## L10 PdCd
RPBE results
lattice parameter along the a axis: 3.1013 Å
lattice parameter c: 3.7606 Å
measured: a = 3.028, c = 3.631 Å (diffraction)

## rutile-type TiO2, (101) epi layer, fully strained to IrO2, sp. gr. P21/c
G0W0@PBEsol on r2SCAN+rVV10 geometries results
remark: not checked against measurements
theoretical VBM–CBM gap: 3.54 eV

## Si3Ge:B (P-4m2, 12.5% of Ge sites, [B] = 1.5×10²¹ cm⁻³), alloy with chemical order, periodic uncharged dopants, r2SCAN-optimized lattice of the undoped material, site-symmetry group -42m
r2SCAN meta-GGA results
remark: not checked against measurements
average distance from B to its nearest neighbors: 2.095 Å
off-site displacement of the boron atom: 0.00 Å
mean bond distance between the atom to be replaced and its first neighbours in the perfect host crystal: 2.396 Å

## InGaZnO4 (IGZO) (space group P2/m, No. 10), (V_{In} + H_{i}) complex, Ga and Zn ordered in rows, charge -1, spin 1/2, on the In site with 6 O at a mean 2.19 Å, about Cs symmetry, nucleus: H with 1 O at 0.97 Å, part of the defect, 3.57 Å from the atom with the most spin
HSE06 hybrid DFT results
¹H HFC Axx (principal value of smallest magnitude): -1.70 MHz
median-magnitude eigenvalue of A(¹H): -1.75 MHz
strongest principal component of the ¹H hyperfine interaction: 3.49 MHz